How well do first-principles methods describe CsErSiS4 (P212121)?

### Volume
| source | value | notes |
|---|---|---|
| r2SCAN+rVV10 | 26.02 Å³/atom | calculated |
| HSEsol | 25.92 Å³/atom | calculated |
| lab | 26.51 Å³/atom | diffraction |